* GaAlSTeSe (P1): PET-OMat-S (machine-learned potential) transverse speed of sound in a polycrystal 2.092 km/s, elastic Debye temperature 227.5 K
* tetragonal zircon BVO: MACE-MPA-0 (machine-learned potential) volume 14.8 Å³/atom; vs observed: volume = 14.63 Å³/atom (diffraction)
* CaBeSbH (P3m1): LAK mean electron mass 0.50 m_e
* RbIn₂ClBr₂ (I4/mmm): r2SCAN volume 36.4 Å³/atom
* BaSr₂PbSb₂O (I4mm): r2SCAN hole mass (harmonic mean over directions) 0.272 m_e, highest zone-centre vibration of the computed cell 268.6 cm⁻¹
* Na₂In₂TeSe₃ (C2): HSE06 energy of formation -0.89 eV/atom
* Cd₂Zn₃S₂Te₃ (R3m), (0001)-plane biaxial strain: +0.8%: r2SCAN lowest optical phonon at the zone centre (negative if imaginary) 25.41 cm⁻¹
* B2 CoAl (Pm-3m): MS-B86bl density of states within about 0.2 eV of the Fermi level 0.415 states/eV per atom, mean Fermi velocity 2.907 10⁵ m/s
* cadmium mercury telluride (CdHgTe₂) (Pmn2₁), under 1 GPa pressure: HISS calculated band gap 1.07 eV
* Ti2Se (P63/mmc), -3.6% biaxial strain in the (0001) plane, other dimensions held: r2SCAN density of states within about 0.2 eV of the Fermi level 0.509 states/eV per atom, energy relative to the unstrained cell 38.43 meV/atom, mean in-plane stress, positive in tension -10.63 GPa
* hexagonal La2O3 (P-3m1), +0.75% uniaxial strain along [1-100]: WC energy relative to the unstrained cell 0.318 meV/atom, uniaxial stress, positive in tension 0.830 GPa
* Ga₃P₂As (Imm2): PBEsol calculated band gap 1.30 eV
* Cd-Rh-Ni-Pb compound CdRhNiPb (F4̄3m): PBEsol+DMFT largest lasting moment of a d shell in the paramagnet 0.127 μB, largest instantaneous moment of a d shell 1.078 μB, mass enhancement of the quasiparticles 1.308
* Fe-Co compound FeCo₅ (P6̄2m): optB88-vdW (remark: doubtful: it includes the strain energy of another functional's geometry) energy of formation 0.04 eV/atom
* copper zirconium sulfide (Cu₄ZrS₄) (I4̄2m), biaxially strained by +1.6% in the (110) plane, cell otherwise fixed: r²SCAN+D3(BJ) energy relative to the unstrained cell 5.410 meV/atom, mean in-plane stress, positive in tension 2.886 GPa
* Nb-Ru-Pd-Cu compound NbRuPdCu (Pmmm): MACE-MPA-0 (machine-learned potential) bulk modulus 230 GPa
* hafnium zirconium titanium nitride (Hf₂ZrTi₃N₆) (C2/m), under 12 GPa pressure: HSE06 (remark: without LO-TO splitting) top optical phonon 590 cm-1
* Sr-Pt-Zn-In compound SrPt₂ZnIn (I4̄m2): r²SCAN+SOC density of states within about 0.2 eV of the Fermi level 0.405 states/eV per atom
* magnesium zinc oxide (Mg₃ZnO₄) (R3̄m), -0.8% strain applied along the [11̄00] axis: HSE06 calculated band gap 5.19 eV
* CaAg₂GeS₄ (I222), uniaxial [100] strain of +1.5%, laterally clamped: MS0 energy relative to the unstrained cell 1.357 meV/atom, uniaxial stress, positive in tension 1.465 GPa
* Pt-Al compound Pt₅Al (Cmmm): GAM volume 15.4 Å³/atom
* Ag₂CdSnSe₂Te₂ (Fmm2): HSE06 calculated smallest direct gap 0.439 eV, hole mass (harmonic mean over directions) 0.173 m_e
* ZrAuIn2 (P4/mmm): PBEsol volume 20.0 Å³/atom
* TlAsF6 (R-3), -1.5% biaxial strain in the (11-20) plane: r2SCAN static permittivity 8.4